Calculated properties

1. (11$\bar{2}$2)-oriented Li$_{2}$Rh$_{3}$Sn surface (space group P$\bar{3}$m1, no. 164): r²SCAN+rVV10 surface energy 1.9 J/m²
2. Y$_{7}$As$_{3}$Se$_{6}$ (space group C2/m, no. 12): r²SCAN formation energy from the elements -2.0 eV/atom
3. LiAl$_{5}$Sb$_{4}$Te$_{2}$ (space group Cm, no. 8): r²SCAN+rVV10 rigidity modulus 25 GPa, E-modulus 63 GPa
4. niobium dioxide (NbO$_{2}$) (space group I4$_{1}$/amd, no. 141), (102) slab: r²SCAN surface energy 1.1 J/m²
5. Fe3AlSi2 (space group P4/mmm): r²SCAN (remark: the magnetic order is undecided) maximum on-site magnetic moment 2.56 Bohr magnetons, J$_{s}$ 0.22 T, magnitude of the spin polarization at the Fermi level 16 %, FM stabilisation energy against the most favourable competing order -0.7 meV per magnetic atom
6. Mg3Ag5 (space group P-4m2): DFT-LDA ρ$_{calc}$ 7.64 g/cm3, density of states at the Fermi level 0.31 per eV per atom
7. CuInSeS (space group I2$_{1}$2$_{1}$2$_{1}$, no. 24): r²SCAN formation energy from the elements -0.6 eV/atom
8. HgBeO$_{2}$ (space group I$\bar{4}$2d, no. 122): r²SCAN+rVV10 atomic volume 11 Å^3/atom
9. SrScAlO$_{4}$ (space group Pnma, no. 62): HSE atomic volume 11 Å^3/atom
10. (151)-oriented Ra$_{6}$AgS$_{5}$ surface (space group Cmcm, no. 63): r²SCAN+rVV10 surface energy 0.5 J/m²
11. VCoSb (space group F-43m): the study of a magnetic slab (r²SCAN) m$_{surf}$ − m$_{bulk}$ for the most magnetic element 0.61 Bohr magnetons
12. Tc$_{3}$Al$_{5}$B (space group Cmcm, no. 63): r²SCAN (remark: the magnetic order is undecided) maximum on-site magnetic moment 0.45 Bohr magnetons, J$_{s}$ 0.00 T, magnitude of the spin polarization at the Fermi level 0.00 %, FM stabilisation energy against the most favourable competing order -2 meV per magnetic atom
13. In3GaS6 (space group I41/amd), (001) surface: r²SCAN surface energy 0.3 J/m²
14. NiMnF8 (space group P2/c): r²SCAN+rVV10 formation energy from the elements -2.1 eV/atom
15. PtGe$_{3}$O$_{8}$ (space group C2/c, no. 15): an optimally tuned hybrid (PBE-based, with a spin-orbit correction) theoretical difference between the minimum direct gap and the fundamental gap with the optimally tuned hybrid functional 0.11 eV
16. HgCdTeS (space group R3m, no. 160): HSE06+D3 net magnetization 0.0 Bohr magnetons per atom
17. Hf3SnO8 (space group P-1): HSE theoretical energy band gap 5.0 eV
18. (111)-oriented CrB-type ThRh surface: r²SCAN surface energy 1.2 J/m²
19. Na$_{4}$Mg$_{5}$Al$_{2}$SiP$_{8}$ (space group P1, no. 1): HSEsol net magnetization 0.0 Bohr magnetons per atom
20. Mg6Ni16P7 (space group Fm-3m): r²SCAN net magnetization 0.0 Bohr magnetons per atom
21. KIr4GaAl2Ge (space group P4/nmm): r²SCAN net magnetization 0.0 Bohr magnetons per atom
22. BaTi$_{15}$C$_{12}$S$_{6}$ (space group P$\bar{3}$1m, no. 162): r²SCAN ρ$_{calc}$ 4.34 g/cm3, energy above the convex hull of competing phases 73 meV per atom, atomisation energy per atom 6.53 eV/atom, density of states at the Fermi level 0.13 per eV per atom
23. InAlO$_{3}$ (space group Pna2$_{1}$, no. 33): r²SCAN net magnetization 0.0 Bohr magnetons per atom
24. Be$_{2}$SnSiAs$_{4}$ (space group I$\bar{4}$, no. 82): HSE theoretical energy band gap 1.3 eV
25. Cd$_{8}$SnSi$_{3}$O$_{16}$ (space group C222, no. 21): HSE formation energy from the elements -1.7 eV/atom
26. (112)-oriented TaCoSi surface (space group Pnma, no. 62), nonmagnetic calculation: GGA-PBEsol surface energy 2.9 J/m²
27. cesium monosilicide (CsSi) (space group P4$_{2}$/nmc, no. 137): r²SCAN+rVV10 rigidity modulus 7 GPa, E-modulus 17 GPa
28. (10$\bar{1}$)-oriented LuSiO$_{2}$N surface (space group C2/c, no. 15): r²SCAN surface energy 1.2 J/m²
29. triclinic iron vanadate: r²SCAN+U atomic volume 13 Å^3/atom; vs expt.: volume = 12.85 Å³/atom (diffraction)
30. Be$_{2}$Ta$_{3}$N$_{4}$ (space group P6$_{3}$/mmc, no. 194): r²SCAN atomic volume 9 Å^3/atom
31. Pt$_{3}$SnBi$_{2}$ (space group P6$_{3}$/mmc, no. 194), neutral point defect V$_{Pt}$: r²SCAN+rVV10 change in net magnetic moment per vacancy 0.00 Bohr magnetons
32. Rb$_{3}$VSe$_{3}$S (space group Pnma, no. 62): r²SCAN+rVV10 ρ$_{calc}$ 3.72 g/cm3, energy above the convex hull of competing phases -8 meV per atom, atomisation energy per atom 3.64 eV/atom